Computed values

Task: estimate the SevenNet-l3i5 (machine-learned potential) result for substitutional hafnium on the zirconium site (8-fold site) in hexagonal Zr5Si3N (P6_3/mcm) (substitution level 1/20).
Answer: substitution energy 0.07 eV

Task: estimate the r2SCAN result for AgAlSiTe4 (I-4).
Answer: mean electron effective mass 0.49 electron masses

Task: estimate the r2SCAN result for the trigonal SrCoO6At(11-20) surface (P312) (5.2 Å thick).
Answer: electron affinity 5.22 eV

Experimentally, Ba2MgSi2O7 (C2/c) has a = 8.417, b = 10.719, c = 8.45 Å (X-ray powder diffraction, on the paper's own axes).
Task: estimate the HSE06 result for monoclinic Ba2MgSi2O7 (C2/c).
Answer: lattice constant a 8.432 Å, lattice constant b 10.76 Å and lattice constant c 8.469 Å

Q: What does r2SCAN give for monoclinic RaN2 (C2/c)?
A: The lattice constant a is 7.351 Å, the lattice constant b is 4.521 Å, the lattice constant c is 7.538 Å, the density is 6.972 g/cm³, the mean distance to the nearest neighbour is 1.733 Å and the β of the conventional cell is 105.0 °.

Q: What does MS0 give for the rhombohedral CuInSn(11-20) surface (R-3m) (8.9 Å thick)?
A: The density of states within about 0.2 eV of the Fermi level is 0.328 states/eV per atom.

Task: estimate the r2SCAN result for the (10-10) surface of CaPt2In (P63/mmc) (3.9 Å film).
Answer: surface energy 1.31 J/m²

Task: estimate the LDA result for monoclinic Ti2NbPd8 (C2/m).
Answer: density of states within about 0.4 eV of the Fermi level 0.595 states/eV per atom

Task: estimate the HSE06 result for the tetragonal ordered Mg0.5Zn0.5Hf2(110) surface (P4/mmm) (8.9 Å thick) (remark: doubtful: it includes the strain energy of another functional's geometry).
Answer: surface energy 1.87 J/m²

Q: What does r2SCAN give for W substituting for Mo in MoRu4Co3 (Cmm2) (1 in 4)?
A: The lattice constant a is 5.332 Å, the lattice constant b is 8.314 Å, the lattice constant c is 4.605 Å, the mean distance from the doped site to its 12 nearest neighbours is 2.635 Å and the change in volume per atom is 0.080 %.

Q: What does rev-vdW-DF2 give for orthorhombic ordered Si0.5Ge0.125Sn0.375 (Cmm2)?
A: The density of states within about 0.4 eV of the Fermi level is 0.064 states/eV per atom.

Q: What does rVV10 give for substitutional vanadium on the tungsten site (next to 3 S and 3 Te) in trigonal Ta2W2S7Te (P3m1) (substitution level 1/8)?
A: The density of states within about 0.4 eV of the Fermi level is 0.479 states/eV per atom.

Q: What does r2SCAN+rVV10+SOC give for In substituting for Ge (next to 2 Ni, 2 Pt and 6 Ti) in Ti3Pt2NiGe3 (Imm2) (1 in 12) (remark: doubtful: it includes the strain energy of another functional's geometry)?
A: The substitution energy is 1.42 eV.

Q: What does PBEsol give for the tetragonal KLi2SbSe4(100) surface (I-42m) (3.5 Å thick)?
A: The theoretical band gap is 1.86 eV.

Q: What does r2SCAN give for substitutional selenium on the bromine site (2-fold site) in orthorhombic TlPbBr3 (Cmcm) (substitution level 1/18)?
A: The net spin moment of the cell is 1 μB and the largest spin moment on one atom is 0.746 μB.

Task: estimate the PBEsol result for orthorhombic Ca6Mg5Al (Immm).
Answer: formation energy -0.11 eV per atom

Experiment gives undoped SnS2 (P-3m1) a band gap of 2.31 eV.
Task: estimate the DD-PBE0 result for substitutional magnesium on the tin site in cubic SnS2 (Fd-3m) (Mg doping level: 6.25%).
Answer: theoretical widest gap near the Fermi level 1.366 eV, net spin moment of the cell 2 μB and largest spin moment on one atom 0.186 μB

Task: estimate the SevenNet-l3i5 (machine-learned potential) result for the tetragonal Ba2SmCu3O6(101) surface (P4/mmm) (3.7 Å thick).
Answer: surface energy 0.74 J/m²

Q: What does PBEsol give for a neutral selenium antisite on the gold site in tetragonal Cs5AuO2Se (P4/mmm) (cell size N_atoms = 36)?
A: The net spin moment of the cell is 1 μB and the largest spin moment on one atom is 0.174 μB.

Q: What does SevenNet-l3i5 (machine-learned potential) give for LaYBi (P4/nmm)?
A: The volume is 32.5 Å³ per atom.

Q: What does r2SCAN give for neutral hydrogen in an interstitial position in monoclinic Hf3NbV8 (Cm) (cell size N_atoms = 36)?
A: The largest shift of a host atom is 0.283 Å.

Q: What does PBEsol give for a neutral vanadium interstitial in rhombohedral Ti6VMoC4 (R3m) (cell size N_atoms = 24)?
A: The density of states within about 0.4 eV of the Fermi level is 0.665 states/eV per atom.

Measurements on La2O3 (C-form, Ia-3) find an optical gap of 5.6 eV (film, onset of strong absorption, UV absorption edge).
Task: estimate the HSE06 result for Ta substituting for La (site 1 of 2) in cubic La2O3 (Ia-3) (1 in 16).
Answer: theoretical widest gap near the Fermi level 3.970 eV, theoretical gap between filled and empty levels 0.000 eV, net spin moment of the cell 2 μB and largest spin moment on one atom 0.041 μB

Task: estimate the HSE06 result for substitutional gallium on the cadmium site (site 4 of 4) in monoclinic ordered Cd0.8Zn0.2S (Cm) (substitution level 1/12).
Answer: theoretical widest gap near the Fermi level 1.849 eV and theoretical gap between filled and empty levels 0.000 eV